Computed values

crystal & space group & case & method & remark & highest phonon wavenumber at q = 0 (without LO–TO splitting) [1/cm] & expt. \\
\hline
rutile SnO2 & P42/mnm & - & r2SCAN & without LO-TO splitting & 765 & highest zone-centre phonon 773 cm⁻¹ (rutile (cassiterite), Raman) \\
orthorhombic AuBiF$_{4}$ & #65 & - & PET-MAD-S 1.6+D3(BJ) (machine-learned potential) & without LO-TO splitting & 431 & - \\
cubic KNbO$_{3}$ (potassium niobate) & #221 & - & MACE-MPA-0 (machine-learned potential) & without LO-TO splitting & 444 & highest zone-centre phonon 815 cm⁻¹ (cubic, 1180 K, LO3 mode, IR reflectance) \\
monoclinic HfSSe & #11 & +1.6% uniaxial strain along [001] & SevenNet-l3i5+D3(BJ) (machine-learned potential) & without LO-TO splitting & 314 & - \\
SSeSn & - & freestanding sheet & PBE & without LO-TO splitting & 320 & - \\
ZrTaGe2 & R-3m & - & PBE & without LO-TO splitting & 243 & - \\
monoclinic ordered Si$_{0.5}$Ge$_{0.5}$ & #11 & - & MACE-MPA-0 (machine-learned potential) & without LO-TO splitting & 411 & Si0.5Ge0.5 (diamond-type random alloy, Fd-3m): highest zone-centre phonon 490 cm⁻¹ (film, 300 K, Raman scattering) \\
HgZn4S5 & R3m & - & Stillinger-Weber (force field) & without LO-TO splitting & 463 & - \\
tetragonal CaH$_{2}$ (calcium hydride) & #136 & at 16 GPa & PBE & without LO-TO splitting & 1571 & - \\
CsSr2AsCl2 & P-6m2 & +2.25% shear strain between [0001] and [1-100] & MACE-MPA-0 (machine-learned potential) & without LO-TO splitting & 181 & - \\
Bi6Te5Se & P3m1 & - & GFN1-xTB (tight binding) & without LO-TO splitting & 205 & - \\
1T-SnSe2 & P-3m1 & +2% biaxial strain in the (0001) plane & PET-OMat-S+D3(BJ) (machine-learned potential) & without LO-TO splitting & 229 & - \\
rhombohedral ordered In$_{0.5}$Al$_{0.5}$P$_{0.5}$Sb$_{0.5}$ & #160 & +2% uniaxial strain along [11-20], other dimensions held & PBE & without LO-TO splitting & 393 & - \\
tetragonal ordered Rb$_{0.5}$K$_{0.5}$Cl & #123 & - & PBE & without LO-TO splitting & 172 & - \\
sudburyite (PdSb) & P63/mmc & +4.5% biaxial strain in the (10-10) plane, other dimensions held & MACE-MPA-0 (machine-learned potential) & without LO-TO splitting & 133 & - \\
hexagonal Ag$_{2}$La & #191 & - & rev-vdW-DF2 & without LO-TO splitting & 145 & - \\
orthorhombic CGe$_{2}$Si & #25 & +1% uniaxial strain along [010] & PET-MAD-S 1.6 (machine-learned potential) & doubtful: it relaxed to a cell whose proportions differ from the given one's by over 8%; without LO-TO splitting & 659 & - \\
rock-salt YTe & Fm-3m & - & r2SCAN & without LO-TO splitting & 169 & - \\
monoclinic ordered AlP$_{0.5}$As$_{0.5}$ & #6 & +1.6% uniaxial strain along [010] & PBE & without LO-TO splitting & 419 & - \\
LaSc & P4/mmm & -1% biaxial strain in the (001) plane & optB88-vdW & without LO-TO splitting & 148 & - \\
cubic Co$_{2}$RuSi & #225 & - & PET-OMat-S (machine-learned potential) & without LO-TO splitting & 256 & - \\
TiN (titanium nitride) & - & at 9 GPa & LDA & without LO-TO splitting & 583 & - \\
hexagonal Mg$_{3}$Sn & #194 & - & PBEsol & without LO-TO splitting & 251 & - \\
orthorhombic ordered In$_{0.5}$Ga$_{0.5}$Se & #23 & - & SevenNet-l3i5 (machine-learned potential) & without LO-TO splitting & 244 & - \\